Computed values

AlAsPSb (R3m, no. 160) by vdW-DF-C09 -> V/N 23.9 Å³/atom
C$_{6}$H$_{12}$N$_{2}$O$_{4}$Sn (C2/c, no. 15) by optB88-vdW (remark: doubtful) -> m$_{e}$* 7.29 m_0
F$_{2}$I$_{2}$Os (Cmmm, no. 65) by DFT (LDA) (remark: doubtful: it includes the strain energy of another functional's geometry) -> E$_{form}$ -1.09 eV/atom
C$_{6}$H$_{4}$ClNO$_{2}$ (P$\bar{1}$, no. 2) by HISS (remark: doubtful) -> hole effective mass m$_{h}$* harmonically averaged over directions 5.129 m_0
perfluoronaphthalene (C$_{10}$F$_{8}$) by r²SCAN+D3(BJ) -> V/N 12.0 Å³/atom; vs experiment: volume 11.76 Å³/atom (100 K, diffraction)
Lu$_{3}$Ru$_{2}$Zn$_{4}$ (C2/m, no. 12) by DFT-r2SCAN -> V/N 17.9 Å³/atom
CuLa$_{2}$O$_{6}$Pd (R$\bar{3}$, no. 148) by DFT-r2SCAN -> theoretical energy band gap 0.00 eV
MnP$_{2}$Se$_{2}$ (P$\bar{3}$m1, no. 164) by rMS-RPBEl -> net magnetic moment μ 0.48 μ_B/atom